At the DFT-PBEsol level, CuAu-ordered Ga2PAs [No. 115] ((001) biaxial strain, ε = -3%) shows an a-axis length of 3.805 Å, a lattice constant c of 5.691 Å, a density of 4.945 g/cm3, an average nearest-neighbour interatomic distance of 2.361 Å, a minimum first-shell distance around As of 2.407 Å and a distance from arsenic to the furthest atom in its first coordination sphere of 2.407 Å.
According to DFT-PBE, Ni3Cu intermetallic [No. 166] has an a-axis length of 2.502 Å, a lattice constant c of 24.62 Å, a density of 8.941 g/cm3, an average nearest-neighbour interatomic distance of 2.485 Å and a d_min(Ni–any atom) of 2.480 Å.
At the DFT-PBE level, Ca2F3Cl [No. 160] shows an a-axis length of 3.899 Å, a lattice constant c of 23.83 Å, a density of 2.740 g/cm3, an average nearest-neighbour interatomic distance of 2.382 Å, a minimum first-shell distance around Ca of 2.260 Å and a distance from calcium to the furthest atom in its first coordination sphere of 2.546 Å.
According to DFT-PBE, Zr4ZnGeC2 [No. 187] has an a-axis length of 3.325 Å, a lattice constant c of 14.07 Å, a density of 6.495 g/cm3 and an average nearest-neighbour interatomic distance of 2.464 Å.
Measurements on TiO2 (Pbcn) find a = 4.531, b = 5.501, c = 4.906 Å (powder, on the paper's own axes). Measurements on unstrained TiO2 (srilankite, Pbcn) find a density of 4.37 g/cm³. At the DFT-PBE level, titanium(IV) oxide-II (-2% [010] uniaxial strain) shows an a-axis length of 4.619 Å, a unit-cell parameter b of 5.464 Å, a lattice constant c of 4.949 Å, a density of 4.247 g/cm3, an average nearest-neighbour interatomic distance of 1.882 Å and a minimum first-shell distance around Ti of 1.882 Å.
According to DFT-PBEsol, RuCuAl4 intermetallic [No. 123] ((110) biaxial strain, ε = -0.75%) has an a-axis length of 4.272 Å, a lattice constant c of 5.350 Å, a density of 4.635 g/cm3, an average nearest-neighbour interatomic distance of 2.513 Å, a minimum first-shell distance around Ru of 2.510 Å and a distance from ruthenium to the furthest atom in its first coordination sphere of 2.675 Å.
According to DFT-PBE, Pb2TiSnO6 (lead titanium tin oxide) [No. 107] ((001) biaxial strain, ε = +1%) has an a-axis length of 5.541 Å, a lattice constant c of 9.704 Å, a density of 7.547 g/cm3, an average nearest-neighbour interatomic distance of 2.044 Å, a minimum first-shell distance around O of 1.733 Å and a distance from oxygen to the furthest atom in its first coordination sphere of 2.081 Å.
According to PBE+D3(BJ), ZrSnS4 [P2/m] (+2% uniaxial strain along [001]) has an a-axis length of 5.682 Å, a unit-cell parameter b of 3.630 Å, a lattice constant c of 6.539 Å, a density of 4.165 g/cm3, an average nearest-neighbour interatomic distance of 2.556 Å and a minimum first-shell distance around S of 2.553 Å.
Experiment gives unstrained RbMnTe2 (I-4m2) a = 4.539, c = 15.055 Å (single crystal, single-crystal X-ray diffraction). According to DFT-PBEsol, RbMnTe2 (rubidium manganese telluride) [No. 119] ((001) biaxial strain, ε = +3%) has an a-axis length of 4.449 Å, a lattice constant c of 13.34 Å, a density of 4.977 g/cm3, an average nearest-neighbour interatomic distance of 2.879 Å, a minimum first-shell distance around Te of 2.598 Å and a distance from tellurium to the furthest atom in its first coordination sphere of 2.598 Å.
As measured, unstrained TiAs (B_i, P63/mmc) has a = 3.64, c = 12.05 Å. At the DFT-PBE level, TiAs (titanium monoarsenide) [No. 194] (-1% [1-100] uniaxial strain) shows an a-axis length of 3.628 Å, a lattice constant c of 12.14 Å, a density of 5.856 g/cm3, an average nearest-neighbour interatomic distance of 2.562 Å, a minimum first-shell distance around Ti of 2.535 Å and a distance from titanium to the furthest atom in its first coordination sphere of 2.650 Å.
According to DFT-PBEsol, MnFeAlAs (manganese iron aluminum arsenide) [No. 4] (+2% [100] uniaxial strain) has an a-axis length of 4.717 Å, a unit-cell parameter b of 4.624 Å, a lattice constant c of 4.652 Å, a density of 6.969 g/cm3, an average nearest-neighbour interatomic distance of 2.353 Å and a minimum first-shell distance around Mn of 2.361 Å.
In experiments on MgO (magnesia, Fm-3m), the density is 3.58 g/cm³. At the DFT-PBEsol level, MgO [R-3m] shows an a-axis length of 2.965 Å, a lattice constant c of 59.31 Å, a density of 3.558 g/cm3, an average nearest-neighbour interatomic distance of 2.105 Å and a d_min(Mg–any atom) of 2.098 Å.
At the PBE+U level, Mn3NiAs2O9 [No. 5] shows an a-axis length of 10.64 Å, a unit-cell parameter b of 8.479 Å, a lattice constant c of 10.17 Å and a lattice angle β of the conventional cell of 120.7 °.
At the PBE+D3(BJ) level, HfZrS4 [P-3m1] (-2.4% biaxial strain in the (0001) plane) shows an a-axis length of 3.530 Å, a lattice constant c of 23.14 Å, a density of 5.295 g/cm3, an average nearest-neighbour interatomic distance of 2.528 Å, a minimum first-shell distance around Zr of 2.536 Å and a distance from zirconium to the furthest atom in its first coordination sphere of 2.536 Å.
At the DFT-PBE level, Mg6LaAg intermetallic [No. 38] (at a pressure of 1.5 GPa) shows an a-axis length of 4.906 Å, a unit-cell parameter b of 6.230 Å, a lattice constant c of 12.44 Å, a density of 3.428 g/cm3, an average nearest-neighbour interatomic distance of 3.005 Å and a mean bond length between the Ag site and its 10 nearest neighbours of 3.082 Å.
According to DFT-PBE, CdZn3S4 (cadmium zinc sulfide) [No. 156] has an a-axis length of 3.919 Å, a lattice constant c of 12.94 Å, a density of 4.215 g/cm3, an average nearest-neighbour interatomic distance of 2.377 Å, a minimum first-shell distance around Zn of 2.349 Å and a distance from zinc to the furthest atom in its first coordination sphere of 2.388 Å.
At the DFT-PBE level, VRuP6 (vanadium ruthenium phosphide) [No. 2] shows an a-axis length of 5.903 Å, a unit-cell parameter b of 6.026 Å and a lattice constant c of 8.245 Å.
According to DFT-r2SCAN, Sn3Ge5 (tin germanide) [No. 6] has an a-axis length of 7.388 Å, a unit-cell parameter b of 4.254 Å, a lattice constant c of 7.426 Å, a density of 5.429 g/cm3, an average nearest-neighbour interatomic distance of 2.562 Å and a lattice angle β of the conventional cell of 109.5 °.
In the lab, ZnTe (cubic, F-43m) at ambient pressure shows a density of 5.67 g/cm³ (single crystal). In the lab, ZnTe (zincblende, F-43m) at ambient pressure shows a = 6.104 Å (298 K). At the DFT-PBE level, cubic zinc telluride (at a pressure of 1 GPa) shows an a-axis length of 6.136 Å, a density of 5.549 g/cm3, an average nearest-neighbour interatomic distance of 2.657 Å, a minimum first-shell distance around Zn of 2.657 Å, a distance from zinc to the furthest atom in its first coordination sphere of 2.657 Å and a relative volume change of -2.157 %.
According to DFT-PBE, CuZnS2 [Pmc21] has an a-axis length of 3.730 Å, a unit-cell parameter b of 6.508 Å, a lattice constant c of 6.273 Å, a density of 4.210 g/cm3 and an average nearest-neighbour interatomic distance of 2.294 Å.
At the DFT-PBE level, Ir3AgCu4Al8 intermetallic [No. 8] ((100) biaxial strain, ε = -1%) shows an a-axis length of 17.39 Å, a unit-cell parameter b of 4.175 Å, a lattice constant c of 7.206 Å, a density of 7.987 g/cm3, an average nearest-neighbour interatomic distance of 2.501 Å and a minimum first-shell distance around Al of 2.423 Å.
At the DFT-r2SCAN level, Zr2WVO8 (zirconium tungsten vanadium oxide) [No. 65] ((001) biaxial strain, ε = -1%) shows an a-axis length of 6.653 Å, a unit-cell parameter b of 6.729 Å, a lattice constant c of 6.373 Å, a density of 6.347 g/cm3, an average nearest-neighbour interatomic distance of 1.969 Å and a minimum first-shell distance around V of 2.011 Å.
According to DFT-PBEsol, PbAl2ZrO6 [P4/mmm] has an a-axis length of 3.688 Å, a lattice constant c of 7.452 Å, a density of 7.345 g/cm3 and an average nearest-neighbour interatomic distance of 1.985 Å.
According to DFT-PBE, NiCoZnSi (nickel cobalt zinc silicide) [No. 216] (at a pressure of 6 GPa) has an a-axis length of 5.644 Å, a density of 7.797 g/cm3, an average nearest-neighbour interatomic distance of 2.444 Å and a mean bond length between the Ni site and its 8 nearest neighbours of 2.444 Å.
According to DFT-PBE, GeCSi2O8 [No. 143] (at a pressure of 15 GPa) has an a-axis length of 4.498 Å, a lattice constant c of 8.218 Å, a density of 3.100 g/cm3, an average nearest-neighbour interatomic distance of 1.504 Å, a minimum first-shell distance around Si of 1.573 Å and a distance from silicon to the furthest atom in its first coordination sphere of 1.604 Å.
In the lab, ZrH2 (I4/mmm) shows a = 3.519 Å (tetragonal, 298 K, body-centred tetragonal cell) and a density of 5.61 g/cm³ (fct). At the DFT-PBEsol level, ε-zirconium(II) hydride [No. 139] shows an a-axis length of 3.523 Å, a lattice constant c of 4.313 Å, a density of 5.784 g/cm3, an average nearest-neighbour interatomic distance of 2.065 Å, a minimum first-shell distance around Zr of 2.065 Å and a distance from zirconium to the furthest atom in its first coordination sphere of 2.065 Å.
According to DFT-r2SCAN, NaPb3 intermetallic [No. 123] has an a-axis length of 4.832 Å, a lattice constant c of 5.005 Å, a density of 9.158 g/cm3, an average nearest-neighbour interatomic distance of 3.417 Å, a minimum first-shell distance around Na of 3.417 Å and a distance from sodium to the furthest atom in its first coordination sphere of 3.479 Å.
According to DFT-PBE, La2YLuO6 [Pm] (remark: doubtful) has an a-axis length of 6.042 Å, a unit-cell parameter b of 3.857 Å, a lattice constant c of 6.454 Å and an average nearest-neighbour interatomic distance of 2.287 Å.
At the DFT-PBEsol level, KCrAs2S7 [No. 5] ((001) biaxial strain, ε = +2.4%) shows an a-axis length of 9.072 Å, a unit-cell parameter b of 10.03 Å, a lattice constant c of 6.262 Å, a density of 2.746 g/cm3, an average nearest-neighbour interatomic distance of 2.311 Å and a minimum first-shell distance around S of 2.174 Å.
According to DFT-PBEsol, PbTi2SnS6 (lead titanium tin sulfide) [No. 123] has an a-axis length of 4.691 Å, a lattice constant c of 9.389 Å, a density of 4.935 g/cm3 and an average nearest-neighbour interatomic distance of 2.537 Å.
At the DFT-PBEsol level, EuGeN2 [No. 156] shows an a-axis length of 3.472 Å, a lattice constant c of 5.885 Å, a density of 6.827 g/cm3, an average nearest-neighbour interatomic distance of 1.988 Å, a minimum first-shell distance around N of 1.809 Å and a distance from nitrogen to the furthest atom in its first coordination sphere of 2.080 Å.
At the DFT-r2SCAN level, HfZrTiN3 (hafnium zirconium titanium nitride) [No. 156] shows an a-axis length of 3.158 Å, a lattice constant c of 15.39 Å, a density of 8.983 g/cm3, an average nearest-neighbour interatomic distance of 2.215 Å, a minimum first-shell distance around N of 2.157 Å and a distance from nitrogen to the furthest atom in its first coordination sphere of 2.307 Å.